First-principles data

When scheelite CaWO₄ is calculated with MACE-MPA-0 (machine-learned potential), the volume per atom is 13.7 Å³ per atom. As measured, it has a volume of 13.04 Å³/atom (298 K, diffraction).